formula & symmetry & case & theory & remark & result & measured \\
\hline
diarsenic triselenide & C2/m, monoclinic & - & revPBE+D3(BJ) & - & average electron effective mass 0.21 m_0 & As2Se3 (phase not stated): electron mass = 0.36 m_e \\
gadolinium oxyselenide (11-20) surface & P-3m1, trigonal & 3.9 Å slab & GGA-PBEsol & - & computed energy band gap 2.00 eV & bulk Gd2O2Se (P-3m1): band gap = 3.6 eV (powder) \\
GaAl4As5 & I-4 & - & GGA-PBEsol & - & ΔHf -0.41 eV atom⁻¹ & - \\
K2AgTaS4 & Fddd & (010) surface, 16.9 Å film & LAK & - & E_vac − E_VBM 5.32 eV & - \\
N2TiZr (010) surface & Pmmn, orthorhombic & 4.4 Å slab & GGA-PBEsol & - & mean nearest-neighbour distance 2.112 Å; film thickness (nucleus to nucleus) 2.249 Å; min. internuclear distance 2.063 Å & - \\
hafnium(IV) silicate & P6_3mc, hexagonal & - & HSE06 & - & computed direct band gap 6.296 eV & - \\
MoW2Sn6 & C222 & - & r²SCAN & - & theoretical density 11.16 g/cm³; mean nearest-neighbour distance 2.899 Å; unit-cell parameter a 5.202 Å; lattice parameter b 9.014 Å; lattice parameter c 7.462 Å; mean bond length at the Mo site for 10-fold coordination 2.961 Å & - \\
ZrO2 & Pca21 & (100) surface, 10.5 Å film & GGA-PBEsol & - & electron affinity χ 3.79 eV & ZrO2 (phase not stated): electron affinity = 2.4 eV \\
Pb8S3Se5 & - & two-dimensional crystal & optB88-vdW & - & electron affinity χ 3.10 eV & - \\
PbS2Sn & - & two-dimensional crystal & r²SCAN & - & computed energy band gap 1.83 eV & - \\
rhombohedral tungsten(IV) sulfide & - & two-dimensional crystal, 2L & GLLB-SC & - & computed direct band gap 2.355 eV & bulk WS2 (3R, R3m): smallest direct gap = 2.06 eV (77 K, A exciton transition energy, exciton binding not added) \\
D019 Co3Nb (0001) surface & - & 6.2 Å slab & GGA-PBE & - & vacuum work function 4.92 eV & - \\
AlInN2 & Cm, monoclinic & - & PW91 & - & computed energy band gap 1.42 eV & Al0.5In0.5N (alloy, wurtzite, P63mc): optical gap = 2.56 eV (film, sputtered on sapphire, degenerate n-type 10^20-10^21 cm-3, Burstein-Moss shifted) \\
CuAu-ordered GaAlAs2 & P-4m2 & neutral As-on-Ga antisite, 64-atom cell, from the pure elements & optB88-vdW & doubtful: it includes the strain energy of another functional's geometry & formation energy E_f 2.25 eV & - \\
Ni2Pd2GeSi3 & Pm & - & LDA & - & electronic density of states near the Fermi level (within about 0.4 eV) 0.292 states/eV per atom & - \\
hcp yttrium (10-11) surface & P6_3/mmc, hexagonal & 13.6 Å slab & vdW-DF-C09 & - & vacuum work function 2.46 eV & Y (P63/mmc): work function = 3.07 eV (thermionic) \\
In & - & (001) film, about 11 Å thick & GGA-PBEsol & doubtful: the k-mesh, or the interpolation on it, may be too coarse & electronic density of states near the Fermi level (within about 0.2 eV) 0.491 states/eV per atom & - \\
MoS2Se4Te2W3 & Pm, monoclinic & - & HSEsol & - & computed energy band gap 1.09 eV & - \\
BrI5MgSn & - & two-dimensional crystal & LDA & doubtful & electron affinity χ 5.67 eV & - \\
Ge3Si2Sn7 & P3m1, trigonal & - & GGA-PBE & doubtful & elastic stiffness c44 24.69 GPa; νH 0.318; empirical Vickers hardness estimate 2.813 GPa & - \\
Se2Te2TiZr & - & neutral V_{Te} (next to 2 Ti and 1 Zr) in a sheet, pure-element reservoirs, 36-atom supercell & r²SCAN & doubtful: it includes the strain energy of another functional's geometry & formation energy E_f 1.60 eV & - \\
AsBiGaIn (11-20) surface & P3m1, trigonal & 4.3 Å slab & GGA-PBEsol & - & E_vac − E_VBM 4.85 eV & - \\
GaInSeTe & R3m, rhombohedral & two-dimensional crystal, 2L & revPBE+D3(BJ) & doubtful & E_vac − E_VBM 4.72 eV & - \\
rock-salt BaO & Fm-3m & neutral Ba vacancy, 32-atom cell, Ba-rich & PBE+D3(BJ) & doubtful: it includes the strain energy of another functional's geometry & formation energy E_f 7.12 eV & - \\
ReS4Ti & - & Bi_{Re} in a sheet, 16.7% Bi-doped, at an in-plane biaxial strain of -0.75% & GGA-PBEsol & - & thickness between the outermost atoms 3.260 Å; average distance from the dopant site to its 6 nearest neighbors 2.646 Å; areal strain based on area per atom 0.000 % & - \\
Sn2S3Te & R-3m & P substituting for Te, 1 in 4 & MACE-MPA-0 (machine-learned potential) & - & substitutional energy 1.02 eV & - \\
AuMg5 & R32, rhombohedral & Cu_{Au}, sublattice concentration 1/4 & rVV10 & doubtful & electronic density of states near the Fermi level (within about 0.4 eV) 0.347 states/eV per atom & - \\
WVS2Se2 & P3m1 & neutral Se vacancy (next to 3 W), 24-atom cell & PBE+D3(BJ) & - & electronic density of states near the Fermi level (within about 0.4 eV) 0.328 states/eV per atom; DOS spin polarization near EF -22.80 %; net spin magnetization integrated over the cell 3.213 μ_B; largest atomic spin magnetic moment 0.763 μ_B & - \\
Ca2F6Sr (10-10) surface & P-3m1, trigonal & 10.2 Å slab & r²SCAN & - & E_surf 0.82 J m⁻² & - \\
AlInN4Sc2 & Cm, monoclinic & - & PET-OMat-S (machine-learned potential) & - & bulk modulus B0 192 GPa & - \\
GaAl4Sb5 & Imm2 & (100) surface, 6.5 Å film & r²SCAN & - & E_vac − E_VBM 5.08 eV & - \\
SSn2Te (11-20) surface & R-3m, rhombohedral & 6.4 Å slab & GGA-PBEsol & - & vacuum work function 4.34 eV & - \\